{"compound": "Fe2Pt3PdNi2", "space_group": "Pmm2", "method": "PBE", "remark": "doubtful: it includes the strain energy of another functional's geometry", "energy of formation [eV/atom]": -0.15}
{"compound": "MoFeB", "space_group": "Fmmm", "method": "SevenNet-0 (machine-learned potential)", "volume [Å³/atom]": 10.9}
{"compound": "InAgO", "space_group": "Cmme, No. 67", "method": "PBE", "remark": "without LO-TO splitting", "top optical phonon [cm-1]": 453}
{"compound": "alpha-elemental tin", "measured": "volume = 34.19 Å³/atom (diffraction)", "method": "MACE-MPA-0 (machine-learned potential)", "volume [Å³/atom]": 35.8}
{"compound": "MoIrSi", "space_group": "F-43m", "method": "optB88-vdW", "density of states within about 0.2 eV of the Fermi level [states/eV per atom]": 0.763, "mean Fermi velocity [10⁵ m/s]": 3.651}
{"compound": "ordered InSe₀.₅S₀.₅", "space_group": "P3m1, No. 156", "system": "at 1.5 gigapascals", "method": "PET-OMAD-S+D3(BJ) (machine-learned potential)", "lowest optical phonon at the zone centre (negative if imaginary) [cm⁻¹]": 30.18}
{"compound": "Ag₃Zn₃Ga₂", "space_group": "Pmm2, No. 25", "method": "PET-OMat-S (machine-learned potential)", "remark": "without LO-TO splitting", "top optical phonon [cm-1]": 170}
{"compound": "YNi₂B₂C (yttrium nickel borocarbide)", "space_group": "I4/mmm, No. 139", "system": "at 10 gigapascals", "method": "PBEsol", "volume [Å³/atom]": 10.1}
{"compound": "hexagonal diamond elemental silicon", "measured": "band gap = 1.2 eV (4-layer polytype, optical transmission)", "method": "GW (G0W0@PBE)", "calculated band gap [eV]": 0.94}
{"compound": "HfZr2N3", "space_group": "I4/mmm", "system": "-1% biaxial strain in the (100) plane", "method": "PBEsol", "lattice constant c [Å]": 13.47, "density [g/cm³]": 9.699, "mean distance to the nearest neighbour [Å]": 2.233, "shortest distance from N to its first shell of neighbours [Å]": 2.202, "longest distance from N to its first shell of neighbours [Å]": 2.272, "strain normal to the (100) plane [%]": 0.710}
{"compound": "ordered TiGe₀.₅Si₁.₅", "space_group": "C2, No. 5", "system": "(001) in-plane biaxial strain of -4.5%, no out-of-plane cell relaxation", "method": "PBE", "calculated band gap [eV]": 0.00}
{"compound": "ZrTa₂W₃C₆", "space_group": "Cm, No. 8", "system": "+0.8% strain applied along the [010] axis", "method": "PET-OMat-S (machine-learned potential)", "energy relative to the unstrained cell [meV/atom]": 0.951, "uniaxial stress, positive in tension [GPa]": 3.266}